PET-OMat-S (machine-learned potential) run on VCo2Pb (space group Fm-3m) finished: volume = 14 Å³ per atom
PBE+D3(BJ) run on hexagonal Cs₂Zn₃N₂S (space group P6/mmm) finished: volume = 29 Å³ per atom
GGA-PBE run on monoclinic ordered VTa₀.₅Nb₀.₅O₄ (space group C2/m), uniaxial strain ε = -1.5% along [100] finished: volume = 11 Å³ per atom
PBE+D3(BJ)-ATM run on hexagonal Cu₆Ir₃Pt (space group P6̄m2), external pressure of 8 GPa finished: volume = 13 Å³ per atom
WC run on hcp Cd finished: volume = 21 Å³ per atom [measured: volume 21.59 Å³/atom (diffraction)]
MACE-MPA-0 (machine-learned potential) run on monoclinic Au₇Cu (space group C2/m), (100) in-plane biaxial strain of +1% finished: volume = 18 Å³ per atom
rev-vdW-DF2 run on MoVP2I2 (space group P-6m2), at 1.5 GPa finished: volume = 23 Å³ per atom
revPBE run on KAg3O2 (space group P-3m1) finished: volume = 26 Å³ per atom
r²SCAN run on cubic Na₃Au (space group Fm3̄m) finished: volume = 24 Å³ per atom
GFN1-xTB (tight binding) run on tetragonal ordered Si₀.₅Sn₀.₅ (space group I4̄m2) finished: volume = 19 Å³ per atom
GGA-PBEsol run on tetragonal HfAu₂ (space group I4/mmm) finished: volume = 18 Å³ per atom
r2SCAN+D3(BJ) run on CdSn2ZnO4 (space group Pmm2), at 9 GPa finished: volume = 14 Å³ per atom
GFN1-xTB (tight binding) run on monoclinic InGa₄BN₆ (space group Cm) finished: volume = 12 Å³ per atom
GGA-PBEsol run on cubic Ca₂TiSnO₆ (space group Fm3̄m) finished: volume = 12 Å³ per atom
EAM (force field) run on Co4Ni3Cu (space group Pmmm) finished: volume = 11 Å³ per atom
GGA-PBEsol run on hexagonal ordered Pt₂Ge₀.₅Si₀.₅ (space group P6̄m2) finished: volume = 15 Å³ per atom
r²SCAN run on trigonal GeTiO₄ (space group P321) finished: volume = 19 Å³ per atom
r²SCAN run on monoclinic Zr₂BiAs₃S₁₂ (space group Pm) finished: volume = 29 Å³ per atom
rigid-ion Morse (force field) run on tetragonal ordered Zr₀.₅Ti₀.₅O₂ (space group P4̄m2), external pressure of 3 GPa finished: volume = 11 Å³ per atom
r2SCAN+D3(BJ) run on trigonal Bi₅SbSe₂Te₇ (space group P3m1), (0001) in-plane biaxial strain of -0.5% finished: volume = 33 Å³ per atom
PET-OMat-S (machine-learned potential) run on monoclinic NaFeO₂ (space group C2/m), uniaxial strain ε = -2% along [001] finished: volume = 11 Å³ per atom [measured: unstrained NaFeO2 (Pna21): volume 13.60 Å³/atom (diffraction)]
GGA-PBE run on fluorite-type SnO2 (space group Fm-3m) finished: volume = 12 Å³ per atom [measured: SnO2 (P42/mnm): volume 11.92 Å³/atom (diffraction)]
PET-MAD-S 1.6 (machine-learned potential) run on orthorhombic ordered W₀.₈Mo₀.₂ (space group Fmmm), (100) in-plane biaxial strain of -0.5% finished: volume = 16 Å³ per atom
EAM (force field) run on hcp Ag, (0001) in-plane biaxial strain of +1.5% finished: volume = 17 Å³ per atom [measured: unstrained Ag (P63/mmc): volume 17.81 Å³/atom (diffraction)]
r²SCAN run on Pt3CoGeSi3 (space group Pm), -1.5% biaxial strain in the (001) plane finished: volume = 14 Å³ per atom
PW91 run on trigonal ordered Mg₀.₅Zn₀.₅O (space group P3m1), (0001) in-plane biaxial strain of +0.5% finished: volume = 12 Å³ per atom
GGA-PBEsol run on zincblende MgSe finished: volume = 26 Å³ per atom
LDA run on orthorhombic ordered Hf₀.₂₅Zr₀.₇₅Si (space group Pmma) finished: volume = 17 Å³ per atom
LDA run on monoclinic AlB₂N₃ (space group C2/m) finished: volume = 10 Å³ per atom
BLYP run on NaSn2As2 (space group R-3m), +1% biaxial strain in the (0001) plane finished: volume = 30 Å³ per atom [measured: unstrained NaSn2As2 (R-3m): volume 25.55 Å³/atom (diffraction)]
r²SCAN run on xenotime-type ScPO₄ finished: volume = 10 Å³ per atom [measured: volume 10.50 Å³/atom (diffraction)]
SevenNet-l3i5 (machine-learned potential) run on trigonal ordered In₀.₅Al₀.₅N (space group P3m1) finished: volume = 13 Å³ per atom